Simulation summary

Sr2Ir3AgSn4 (space group P-4m2), neutral Ag-on-Sn antisite (site 1 of 3), 30-atom cell / PBEsol / DOS within ~0.4 eV of E_F 0.597 states/eV per atom
GaIn3La3 (space group P-1), neutral N_i, 28-atom cell / r2SCAN / DOS within ~0.4 eV of E_F 0.711 states/eV per atom
CoIrW6 (space group Pm-3), neutral V_Co, 32-atom cell / r2SCAN / DOS within ~0.4 eV of E_F 0.909 states/eV per atom / spin polarization near the Fermi level -1.26 % / total spin moment per cell 8.086 μ_B / maximum local spin moment 1.744 μ_B
Fe8NbMg3 (space group Cm), Cu_Fe (site 3 of 4), 1 in 24 / HSEsol / DOS within ~0.4 eV of E_F 0.469 states/eV per atom / spin polarization near the Fermi level -26.56 % / total spin moment per cell 56.28 μ_B / maximum local spin moment 3.012 μ_B
Zr5Hf3N8 (space group R-3m), Ta_Zr (site 3 of 3), 1 in 10 / PBEsol / DOS within ~0.4 eV of E_F 0.308 states/eV per atom
AlGaBa2 (space group R3m), neutral V_Al, 28-atom cell / optB88-vdW / DOS within ~0.4 eV of E_F 0.898 states/eV per atom
Ni3PdFe (space group P-1) / PBEsol / DOS within ~0.4 eV of E_F 1.006 states/eV per atom / spin polarization near the Fermi level -54.57 % / maximum local spin moment 2.822 μ_B
Ir2FeMg (space group P4/mmm) / rev-vdW-DF2 / DOS within ~0.4 eV of E_F 0.921 states/eV per atom / maximum local spin moment 1.920 μ_B
hexagonal MnCoGe (space group P63/mmc) / r²SCAN+rVV10 / DOS within ~0.4 eV of E_F 0.453 states/eV per atom / spin polarization near the Fermi level -11.89 % / maximum local spin moment 3.662 μ_B; vs measured: ordered moment = 2.4 μB (hexagonal Ni2In-type, for Mn, NMR)
ZrHf5N6 (space group R32), neutral V_Zr, 48-atom cell / HSE06 / DOS within ~0.4 eV of E_F 0.199 states/eV per atom
BaNb4O6 (space group P4/mmm) / TM / DOS within ~0.4 eV of E_F 0.260 states/eV per atom
Co5Ge3 (space group Cmmm) / LDA / DOS within ~0.4 eV of E_F 0.896 states/eV per atom / spin polarization near the Fermi level -13.34 % / maximum local spin moment 0.464 μ_B
In2Pt3 (space group P6_3/mmc) / HSE06 / DOS within ~0.4 eV of E_F 0.162 states/eV per atom
A15 RhCr3 (space group Pm-3n), Y_Rh, 25% Y / HSE12 / DOS within ~0.4 eV of E_F 0.681 states/eV per atom
Ti12Sn3Pb (space group Imm2) / HSE06 / DOS within ~0.4 eV of E_F 0.722 states/eV per atom
Cr3Si-type triniobium aluminide / r²SCAN+SOC / DOS within ~0.4 eV of E_F 1.220 states/eV per atom